Computed values

BaMgSe2 (#59) | PET-MAD-S 1.6 (machine-learned potential) | G_VRH: 22.52 GPa | Hill-averaged Young's modulus: 57.58 GPa | highest zone-center phonon frequency of the computed cell: 293.9 cm-1 | Poisson's ratio (Voigt–Reuss–Hill average): 0.279 | isotropic aggregate VP: 3.996 km/s | polycrystalline shear wave velocity: 2.214 km/s
InS (P63/mmc) | LDA | cell volume per atom: 24.8 Å³ per atom [measured: InS (Pnnm): volume = 23.29 Å³/atom (diffraction)]
MgSiO3 (R32) | B3PW91 | computed Eg^dir: 7.677 eV [measured: MgSiO3 (enstatite, Pbca): band gap = 8.8 eV (300 K, normal-incidence specular reflectance)]
Cs2KLaI6 (Fm-3m) | r2SCAN+D3(BJ) | highest zone-center phonon frequency of the computed cell: 156.8 cm-1
CaSnC4N4S4 (C2), on the lattice of CaPbC4N4S4 | HSE06 | ⟨dNN⟩: 1.494 Å
Mg6Rh2Pd (P-3m1) | rMS-RPBEl | ΔHf: -0.40 eV atom⁻¹
B4TiY (#191) | PET-OMat-S (machine-learned potential) | G_VRH: 200.1 GPa | Hill-averaged Young's modulus: 444.9 GPa | elastic modulus C11: 483.5 GPa | elastic modulus C12: 35.16 GPa | elastic modulus C13: 81.32 GPa | elastic modulus C33: 361.0 GPa
CsNbO3 (#99) | sX-LDA | computed Eg^dir: 3.718 eV